{"formula": "Mn13Si2", "sg": "P-1", "xc": "r2SCAN", "V/N [Å^3/atom]": 13.1}
{"formula": "LaTa3O9", "sg": "P21/m", "xc": "HSE06", "computed bandgap energy [eV]": 5.21, "lab value": "LaTa3O9 (perovskite): band gap = 3.87 eV"}
{"formula": "MgCdS2", "sg": "P-4m2", "xc": "HSE06", "computed direct gap Eg^dir [eV]": 3.15, "computed Eg^SOC [eV]": 3.12, "D_calc [g cm⁻³]": 3.47, "E_compound − E_competing phases [meV per atom]": 13}
{"formula": "La2Zr2O7 pyrochlore", "xc": "G₀W₀@r2SCAN (with r2SCAN's spin-orbit coupling added)", "computed minimum direct band gap (G0W0+SOC) [eV]": 6.03, "computed energy of the minimum direct gap above Eg in G₀W₀ with SO coupling [eV]": 0.00}
{"formula": "Cs3Tl(TeO3)2", "sg": "P-3", "xc": "HSE06", "ΔEf [eV/atom]": -1.30}
{"formula": "orthorhombic Lu2Mo3O12", "xc": "HSE06", "V/N [Å^3/atom]": 20.3}
{"formula": "cementite (Fe3C)", "sg": "Pnma", "case": "(001) face, slab: large", "xc": "RPBE", "ΔE_C (RPBE) [eV]": 1.64, "ΔE_O (RPBE) [eV]": -0.58, "RPBE adsorption energy difference E_ads(C) − E_ads(O) [eV]": 2.22}
{"formula": "Mg2CdSeS2", "sg": "Cmc21", "xc": "r2SCAN", "ΔEf [eV/atom]": -1.33}
{"formula": "NaNdO2", "sg": "I41/amd", "xc": "HSE06", "remark": "4f levels left out", "computed direct gap Eg^dir [eV]": 4.97}
{"formula": "Ca8Mn15NiSb16", "sg": "Cm", "xc": "HSE06", "computed bandgap energy [eV]": 0.00}
{"formula": "TlBiF4", "sg": "P21/m", "case": "(011) face", "xc": "r2SCAN+rVV10", "specific surface energy [J m-2]": 0.45}
{"formula": "zincblende BeO", "xc": "HSE06's gap, shifted by Allen-Heine-Cardona theory (r2SCAN) and a learned potential's expansion (of a structure that only it relaxed)", "band gap energy Eg at room temperature (phonons calculated with r2SCAN) [eV]": 7.91}
{"formula": "Sc5SbSe5", "sg": "C2/m", "xc": "r2SCAN", "crystal elongation from the Wulff construction": 1.03, "flatness of the equilibrium crystal habit": 1.2, "fraction of the Wulff shape covered by the predominant {hkl} family [%]": 38, "weighted surface energy of the Wulff shape [J m-2]": 0.469, "E_f of a 5 nm nanoparticle [eV/atom]": -1.662, "sphericity (Wulff construction)": 0.81}
{"formula": "Sc2Ru12P7", "sg": "P-6", "xc": "r2SCAN", "ΔEf [eV/atom]": -0.78}
{"formula": "Zn8Ti7TcN16", "sg": "P1", "xc": "r2SCAN", "K0 [GPa]": 170}
{"formula": "LiPbInO4", "sg": "Imma", "xc": "HSE06", "computed direct gap Eg^dir [eV]": 2.63}
{"formula": "Bi4As2Te3", "sg": "P-3m1", "xc": "HSE06", "computed direct gap Eg^dir [eV]": 0.31, "computed Eg^SOC [eV]": 0.00}
{"formula": "Ni2In-type Co2Ge", "case": "(11-20) face", "xc": "r2SCAN", "remark": "perhaps lowered by a distortion", "specific surface energy [J m-2]": 1.41}
{"formula": "GaTi8N4", "sg": "I4/m", "case": "neutral N vacancy", "xc": "r2SCAN", "vacancy-induced Δμ_tot [μB]": 0.00}
{"formula": "NaTeF5", "sg": "Pnma", "xc": "r2SCAN+rVV10", "V/N [Å^3/atom]": 14.7, "lab value": "volume = 15.44 Å³/atom (diffraction)"}
{"formula": "Th2Ge", "sg": "I4/mcm", "case": "(312) face", "xc": "r2SCAN", "specific surface energy [J m-2]": 1.36}
{"formula": "Tl4SnI6", "sg": "P4/mnc", "xc": "r2SCAN+rVV10", "D_calc [g cm⁻³]": 6.69, "E_compound − E_competing phases [meV per atom]": -2, "cohesion energy [eV/atom]": 2.61}
{"formula": "Ti2Ge3Si", "sg": "Pmma", "xc": "r2SCAN", "V/N [Å^3/atom]": 15.6}
{"formula": "ScCo2", "sg": "Fd-3m", "xc": "r2SCAN", "V/N [Å^3/atom]": 13.6, "lab value": "volume = 13.63 Å³/atom (diffraction)"}